Within PBE+D3(BJ), S₂W (space group No. 194) (under biaxial strain of +3% in the (0001) plane, other dimensions fixed) (remark: without LO-TO splitting) is found to have a highest zone-center phonon frequency of 422 cm⁻¹. Experimentally, unstrained S2W (P63/mmc) has a highest zone-centre phonon of 438.3 cm⁻¹ (powder, 300 K, infrared reflectance).
Within PET-OMat-S (machine-learned potential), Ge₂PbSi (space group No. 156) (remark: without LO-TO splitting) is found to have a highest zone-center phonon frequency of 340 cm⁻¹.